First-principles data

BeLi2SiTe4 in I-4, at 4 GPa by DFT-r2SCAN (remark: without LO-TO splitting) → highest zone-center phonon 488 cm⁻¹
Y3LuCo4 intermetallic in Cm by DFT-r2SCAN (remark: without LO-TO splitting) → highest zone-center phonon 281 cm⁻¹
LaLu3O4F4 in Imm2 by DFT-r2SCAN (remark: without LO-TO splitting) → highest zone-center phonon 574 cm⁻¹
yttrium cobalt ruthenium phosphide Y2CoRu3P4 in C222, +2% biaxial strain in the (001) plane by PET-OMat-S (machine-learned potential) (remark: without LO-TO splitting) → highest zone-center phonon 382 cm⁻¹
aluminum phosphide AlP in P4_2/mnm, +1.5% biaxial strain in the (100) plane by SG4 (remark: without LO-TO splitting) → highest zone-center phonon 454 cm⁻¹
Ba2RuInO6 in Fm-3m, +1% biaxial strain in the (111) plane by DFT-r2SCAN (remark: not the ground state; without LO-TO splitting) → highest zone-center phonon 747 cm⁻¹
L12 AgCu3 by DFT (LDA) (remark: without LO-TO splitting) → highest zone-center phonon 262 cm⁻¹
CaSF in C2/m, on the lattice of BaSF by HSEsol+SOC (remark: without LO-TO splitting) → highest zone-center phonon 502 cm⁻¹
cadmium indium sulfide CdIn2S4 in I-42m, on the lattice of CdIn2Se4 by DFT-r2SCAN (remark: without LO-TO splitting) → highest zone-center phonon 293 cm⁻¹; vs lab value: unstrained CdIn2S4 (spinel, Fd-3m): highest zone-centre phonon = 366 cm⁻¹ (single crystal, Raman, A1g mode)
strontium aluminum sulfide SrAl2S4 in I422 by DFT-r2SCAN (remark: without LO-TO splitting) → highest zone-center phonon 519 cm⁻¹
B2NAs in P-4m2, +0.8% uniaxial strain along [001] by DFT-PBEsol (remark: without LO-TO splitting) → highest zone-center phonon 832 cm⁻¹
Ag3Pd intermetallic in Pm-3m, on the lattice of Ag3Cu by DFT-PBEsol (remark: without LO-TO splitting) → highest zone-center phonon 212 cm⁻¹
Mg4HgSSe4 in R3m by DFT-PBEsol (remark: without LO-TO splitting) → highest zone-center phonon 359 cm⁻¹
SrCaSeTe in R3m by DFT-PBEsol (remark: without LO-TO splitting) → highest zone-center phonon 207 cm⁻¹
MgHg2Se2Te in Imm2 by N12 (remark: without LO-TO splitting) → highest zone-center phonon 271 cm⁻¹
LiCuSc2S4 in I-42m by SevenNet-0 (machine-learned potential) (remark: without LO-TO splitting) → highest zone-center phonon 315 cm⁻¹
B5Bi2As2Sb in R3m by MACE-MPA-0 (machine-learned potential) (remark: without LO-TO splitting) → highest zone-center phonon 504 cm⁻¹
CaSn2Bi in P4/mmm by MACE-MPA-0 (machine-learned potential) (remark: without LO-TO splitting) → highest zone-center phonon 147 cm⁻¹
In5AlAs6 in P3m1, -0.75% uniaxial strain along [1-100] by PET-MAD-S 1.6+D3(BJ) (machine-learned potential) (remark: without LO-TO splitting) → highest zone-center phonon 370 cm⁻¹
Ga2BNP2 in Cm by DFT-HSE06 (remark: without LO-TO splitting) → highest zone-center phonon 915 cm⁻¹
barium magnesium telluride BaMgTe2 in R3m by PET-MAD-S 1.6 (machine-learned potential) (remark: without LO-TO splitting) → highest zone-center phonon 225 cm⁻¹
C15 Co2Nb, +2% biaxial strain in the (001) plane by DFT-r2SCAN (remark: without LO-TO splitting) → highest zone-center phonon 343 cm⁻¹
tungstenite (WS2) in P6_3/mmc, +4.5% shear strain between [0001] and [1-100] by GFN1-xTB (tight binding) (remark: doubtful: it relaxed to a cell whose proportions differ from the given one's by over 8%; without LO-TO splitting) → highest zone-center phonon 450 cm⁻¹; vs lab value: unstrained WS2 (P63/mmc): highest zone-centre phonon = 438.3 cm⁻¹ (powder, 300 K, infrared reflectance)
strontium tin selenide Sr3SnSe4 in Cmmm by DFT-r2SCAN (remark: without LO-TO splitting) → highest zone-center phonon 165 cm⁻¹